{"compound": "Sc₂SnGeO₅", "space_group": "P3m1, No. 156", "method": "rev-vdW-DF2", "reflectance at 589 nm [%]": 23.97, "refractive index at 589 nm": 2.764, "extinction coefficient at 589 nm": 0.612, "refractive index at 193 nm": 1.944, "extinction coefficient at 193 nm": 1.931}
{"compound": "ScCoTiSi2", "space_group": "C2/m", "system": "+1% biaxial strain in the (100) plane", "method": "r²SCAN", "calculated band gap [eV]": 0.00}
{"compound": "C₆Al₂Cl₁₀N₂S₄", "space_group": "P1̄, No. 2", "system": "pressure: 1.5 GPa", "method": "rVV10", "remark": "doubtful", "electron effective mass [electron masses]": 1.72}
{"compound": "AuCd₂AlTe₄", "space_group": "I4̄2m, No. 121", "method": "r²SCAN", "bulk modulus [GPa]": 47}
{"compound": "ZrHfSe₂Te₂", "space_group": "P2/m, No. 10", "system": "+3% uniaxial deformation along [100]", "method": "HISS", "calculated smallest direct gap [eV]": 0.466}
{"compound": "In2GaAlSb4", "space_group": "Amm2", "method": "PBEsol", "bulk modulus [GPa]": 46}
{"compound": "ZrSn2S6", "space_group": "R-3", "method": "r²SCAN+rVV10+SOC", "hole mass (harmonic mean over directions) [m_e]": 0.711}
{"compound": "dhcp Al", "system": "(0001) biaxial strain, ε = +2.25%", "experimental value": "unstrained Al (phase not stated): band gap 0 eV (a metal, no gap)", "method": "MS2", "calculated band gap [eV]": 0.00}
{"compound": "cubic GeS", "space_group": "Fm3̄m, No. 225", "system": "pressure: 2 GPa", "experimental value": "GeS (Pnma) at ambient pressure: band gap 1.8 eV (300 K)", "method": "vdW-DF", "calculated band gap [eV]": 0.29}
{"compound": "RbLiH₂Br₂Cl₂", "space_group": "C2, No. 5", "system": "ε = +2.4% along [010], all other strain components zero", "method": "HSE06", "calculated band gap [eV]": 5.65}
{"compound": "La4AsTe3", "space_group": "Cmmm", "method": "PET-MAD-S 1.6 (machine-learned potential)", "shear modulus (Hill average) [GPa]": 27.76, "Young's modulus (Hill average) [GPa]": 71.82, "Poisson's ratio (Hill average)": 0.293, "longitudinal speed of sound in a polycrystal [km/s]": 3.854, "transverse speed of sound in a polycrystal [km/s]": 2.084, "elastic Debye temperature [K]": 216.1}
{"compound": "Cu₂CdSnSe₃Te", "space_group": "Ama2, No. 40", "method": "BEEF-vdW", "remark": "doubtful: it includes the strain energy of another functional's geometry", "energy relative to the Cm order [meV/atom]": 4.744}
{"compound": "delafossite LaCuO2", "space_group": "R-3m", "system": "+1.6% biaxial strain in the (10-10) plane", "method": "r²SCAN+D4", "electron effective mass [electron masses]": 0.78}
{"compound": "Pd₃Se₄", "space_group": "C2/m, No. 12", "system": "-1% uniaxial deformation along [100]", "method": "r²SCAN", "calculated band gap [eV]": 0.00}
{"compound": "Ru₂Ge₃", "space_group": "C2/c, No. 15", "method": "r²SCAN", "mean distance from the Ru site to its 6 nearest neighbours [Å]": 2.461}
{"compound": "Fe₂InSe₂", "space_group": "I4/mmm, No. 139", "method": "PBEsol", "density [g/cm³]": 6.741, "mean distance to the nearest neighbour [Å]": 2.598, "lattice constant a [Å]": 3.590, "lattice constant c [Å]": 14.70, "mean distance from the In site to its 12 nearest neighbours [Å]": 3.363}
{"compound": "La₆Co₂Pd", "space_group": "P3̄1m, No. 162", "system": "ordered, space group P3̄1m, 67% unlike pairs", "method": "r²SCAN", "density of states within about 0.4 eV of the Fermi level [states/eV per atom]": 1.013}
{"compound": "Y4CuAuZn2", "space_group": "Pmm2", "method": "PBEsol", "formation energy [eV per atom]": -0.46}
{"compound": "IrCo₈", "space_group": "I4/mmm, No. 139", "system": "pressure: 8 GPa", "method": "r²SCAN", "magnetic moment [μB per atom]": 1.75}
{"compound": "Ti₂FeCo", "space_group": "P4/mmm, No. 123", "system": "at the lattice parameters of Ti₂FeIr", "method": "vdW-DF2", "density of states within about 0.2 eV of the Fermi level [states/eV per atom]": 0.696, "mean Fermi velocity [10⁵ m/s]": 3.158, "spin polarisation near the Fermi level [%]": 54.75, "largest spin moment on one atom [μB]": 0.821}
{"compound": "Fe6Cu3PdNi2", "space_group": "P4/mmm", "system": "-2.25% biaxial strain in the (001) plane", "method": "r²SCAN", "volume [Å³ per atom]": 11.7}
{"compound": "Sc₆Bi₂SbS₃", "space_group": "C2/m, No. 12", "method": "r²SCAN", "density of states within about 0.4 eV of the Fermi level [states/eV per atom]": 0.474}
{"compound": "Mo₃CoNi₂Si₃", "space_group": "P3m1, No. 156", "method": "MACE-MPA-0 (machine-learned potential)", "elastic constant C44 [GPa]": 32.39, "Poisson's ratio (Hill average)": 0.416, "longitudinal speed of sound in a polycrystal [km/s]": 5.572, "transverse speed of sound in a polycrystal [km/s]": 2.109, "elastic Debye temperature [K]": 292.8}
{"compound": "SeO₃", "space_group": "R3̄c, No. 167", "method": "PET-MAD-S 1.6 (machine-learned potential)", "shear modulus (Hill average) [GPa]": 151.1, "Young's modulus (Hill average) [GPa]": 338.1, "elastic constant C11 [GPa]": 310.2, "elastic constant C12 [GPa]": 1.35, "elastic constant C13 [GPa]": 91.40, "elastic constant C33 [GPa]": 375.4}
{"compound": "AsFCl₂", "space_group": "Cm, No. 8", "system": "pressure: 4 GPa", "method": "HSE06+D3(BJ)", "calculated smallest direct gap [eV]": 4.081, "hole mass (harmonic mean over directions) [m_e]": 1.250}
{"compound": "CuAl2-type FeSn₂", "method": "MVS", "magnetic moment [μB per atom]": 0.60}
{"compound": "LiGaCl₄", "space_group": "I4̄, No. 82", "system": "pressure: 0.5 GPa", "method": "PBEsol", "remark": "doubtful: two programs disagree under PBEsol", "volume [Å³ per atom]": 24.8}
{"compound": "Ba₂ScAl₃O₈", "space_group": "P3, No. 143", "method": "r²SCAN", "remark": "doubtful", "hole mass (harmonic mean over directions) [m_e]": 3.997}
{"compound": "Hf₄Ag₃AuCu₁₆", "space_group": "P4̄3m, No. 215", "method": "r²SCAN", "lattice constant a [Å]": 6.897, "density [g/cm³]": 11.39, "mean distance to the nearest neighbour [Å]": 2.572, "shortest distance from Cu to its first shell of neighbours [Å]": 2.430, "longest distance from Cu to its first shell of neighbours [Å]": 2.454}
{"compound": "cubic BaZrO3", "space_group": "Pm-3m", "system": "-3% biaxial strain in the (110) plane, other dimensions held", "experimental value": "unstrained BaZrO3 (Pm-3m): electronic permittivity 4", "method": "PBEsol", "lowest optical phonon at the zone centre (negative if imaginary) [cm⁻¹]": 76.85, "mean electronic relative permittivity": 4.947, "long-wavelength refractive index (mean over directions)": 2.224}
{"compound": "UIrGa₅", "space_group": "P4/mmm, No. 123", "experimental value": "volume 17.96 Å³/atom (diffraction)", "method": "PBEsol", "volume [Å³ per atom]": 17.4}
{"compound": "TiNbSn2As2", "space_group": "P4mm", "system": "+4.5% biaxial strain in the (001) plane, other dimensions held", "method": "PBEsol", "density of states within about 0.2 eV of the Fermi level [states/eV per atom]": 0.430, "energy relative to the unstrained cell [meV/atom]": 61.88, "mean in-plane stress, positive in tension [GPa]": 10.04}